As measured, unstrained BaTiO3 (tetragonal, P4mm) has a smallest direct gap of 3.05 eV (single crystal, 298 K, from k^2 extrapolation, optical absorption edge).
Task: estimate the revPBE result for rhombohedral BaTiO₃ ((0001) in-plane biaxial strain of +2%).
Answer: theoretical Eg (direct) 3.453 eV

Task: estimate the AM05 result for Au3Sn (P-6m2) (at 10 GPa).
Answer: theoretical band gap 0.00 eV

Experiment gives Al0.5Ga1.5O3 (alloy, monoclinic beta, C2/m) a band gap of 5.15 eV (film, XPS energy loss onset).
Q: What does HSE06@PBE give for Ga3AlO6 (Cm) (-2.25% biaxial strain in the (010) plane, other dimensions held)?
A: The theoretical Eg (direct) is 4.998 eV.

Q: What does DFT-r2SCAN give for Al1 Nb1 O7 Sr3 (I4mm)?
A: The theoretical Eg (direct) is 0.923 eV.

Task: estimate the PET-OMat-S (machine-learned potential) result for As1 Ga1 P1 Tl1 (Pmm2).
Answer: formation enthalpy -0.07 eV atom⁻¹

Experimentally, Al2 Cu1 O4 (Fd-3m) has a density of 4.625 g/cm³ (spinel, X-ray density) and a = 8.086 Å (cubic spinel, 298 K).
Q: What does DFT-PBE give for Al2 Cu1 O4 (Fd3̄m)?
A: The calculated density is 4.425 g/cm3, the average nearest-neighbour interatomic distance is 1.936 Å, the lattice parameter a is 8.168 Å and the avg. NN distance at the Cu site (4 neighbors) is 1.976 Å.

Task: estimate the DFT-PBEsol result for Mn2 O8 S1 Se1 (Amm2) (FM ordering).
Answer: atomic volume 12.6 Å^3/atom

Q: What does DFT (LDA) give for As1 B1 In1 P1 (R3m)?
A: The wavenumber of the lowest-lying optical phonon at the Brillouin zone centre (negative if imaginary) is 43.21 1/cm.

Q: What does DFT-PBE give for Al1 Co4 O8 Si1 (F4̄3m) (+1.2% axial strain in the [111] direction)?
A: The density of states N(E) averaged over approximately EF ± 0.4 eV is 0.587 states/eV per atom, the near-EF spin polarization is -88.75 %, the largest local spin magnetic moment μ_spin is 2.623 μ_B, the E_strained − E_unstrained is 0.856 meV per atom and the uniaxial stress σ (positive in tension) is 2.352 GPa.

Task: estimate the HSE06@PBE result for SnSi3O8 (C2).
Answer: theoretical band gap 5.29 eV

Experiment gives O4 Si1 Zr1 (phase not stated) a static permittivity of 12 (293 K).
Q: What does DFT-PBEsol give for O4 Si1 Zr1 (Cmmm)?
A: The ε(0) is 27.9.

Task: estimate the DFT-PBE result for alpha-NaS (P6̄2m) ((0001) biaxial strain, ε∥ = +2.4%, ε⊥ = 0).
Answer: conduction-band effective mass 0.38 m_e

Task: estimate the SevenNet-0 (machine-learned potential) result for B1 N2 Sc1 (R3̄m).
Answer: formation enthalpy -0.38 eV atom⁻¹

In experiments on SiC (cubic, F-43m), the formation enthalpy is -66.9 kJ/mol (298 K).
Task: estimate the DFT-PBEsol result for 21R-SiC (remark: doubtful: it includes the strain energy of another functional's geometry).
Answer: formation enthalpy -0.27 eV atom⁻¹

Task: estimate the PET-OMAD-S (machine-learned potential) result for O9 Sr3 Ti2 Zr1 (P4/mmm) ((001) in-plane biaxial strain of -3%).
Answer: atomic volume 12.0 Å^3/atom

Q: What does DFT-PBEsol give for Nb1 S8 Ta2 V1 (Pmmm) ((001) in-plane biaxial strain of -3%) (remark: doubtful)?
A: The E_strained − E_unstrained is 34.13 meV per atom.

Task: estimate the PET-MAD-S 1.6 (machine-learned potential) result for Hf1 N2 Zr1 (P3m1).
Answer: formation enthalpy -1.95 eV atom⁻¹

Task: estimate the PBE+U result for Ca2 Cr1 F6 O1 (Cc).
Answer: lattice parameter a 10.81 Å, b-axis lattice constant 8.044 Å, c 6.689 Å and lattice parameter β (conventional cell) 118.6 degrees

Q: What does DFT-PBEsol give for a 2D sheet of O4 W1 Zn1?
A: The ionization potential is 7.65 eV.

Task: estimate the DFT-PBEsol result for w-BN (P63mc) (-3% biaxial strain in the (10-10) plane).
Answer: E_strained − E_unstrained 37.38 meV per atom and average in-plane stress (tensile positive) -35.34 GPa

Experiment gives Mo (Im-3m) a bulk modulus of 272 GPa.
Q: What does rSCAN give for Mo?
A: The bulk modulus B0 is 273 GPa.

Task: estimate the DFT-r2SCAN result for Cu2 Mo1 Ti1 (P4mm).
Answer: density of states N(E) averaged over approximately EF ± 0.2 eV 1.025 states/eV per atom and mean carrier speed at the Fermi energy 2.116 10⁵ m/s

Task: estimate the DFT-PBEsol result for Au4Ag (C2/m).
Answer: density of states N(E) averaged over approximately EF ± 0.2 eV 0.276 states/eV per atom

Task: estimate the MACE-MPA-0 (machine-learned potential) result for Fe3 Mn2 Ni7 (Pmmm).
Answer: atomic volume 11.5 Å^3/atom

Q: What does DFT-PBE give for Au1 Bi2 Pt1 Sn6 (C2) (remark: doubtful: it includes the strain energy of another functional's geometry)?
A: The formation enthalpy is -0.08 eV atom⁻¹.

Experimentally, RuSi (P213) at ambient pressure has a band gap of 0.26 eV (electrical transport).
Q: What does DFT (LDA) give for B2 RuSi (at p = 4.5 GPa)?
A: The theoretical band gap is 0.00 eV.

Q: What does MACE-MPA-0 (machine-learned potential) give for Bi1 Li6 O6 Rb1 (R3̄m)?
A: The C44 is 51.08 GPa, the νH is 0.253, the longitudinal wave velocity of the polycrystalline aggregate is 5.977 km s⁻¹, the S-wave velocity of the polycrystalline material is 3.437 km s⁻¹ and the θD from elastic constants is 503.8 K.

Q: What does vdW-DF-cx give for Co1 Ru1 Si4 (R3̄m)?
A: The density of states N(E) averaged over approximately EF ± 0.2 eV is 0.353 states/eV per atom.

Measurements on ZrMn2 (P63/mmc) find a = 5.04, c = 8.24 Å (C14).
Q: What does DFT-PBEsol give for C14 ZrMn₂ (P6₃/mmc)?
A: The calculated density is 8.073 g/cm3, the average nearest-neighbour interatomic distance is 2.556 Å, the lattice parameter a is 4.858 Å, the c is 8.096 Å and the avg. NN distance at the Zr site (16 neighbors) is 2.897 Å.

Q: What does DFT (LDA) give for Ge1 Pd2 Si1 (P2₁) ((001) biaxial strain, ε∥ = +2.4%, ε⊥ = 0)?
A: The density of states N(E) averaged over approximately EF ± 0.2 eV is 0.317 states/eV per atom.

Task: estimate the DFT-PBEsol result for Al1 As3 Ga1 In1 (Imm2).
Answer: formation enthalpy -0.30 eV atom⁻¹

Q: What does rev-vdW-DF2 give for Co1 Ge1 Ni1 Si1 (Pmc2₁)?
A: The density of states N(E) averaged over approximately EF ± 0.2 eV is 0.336 states/eV per atom.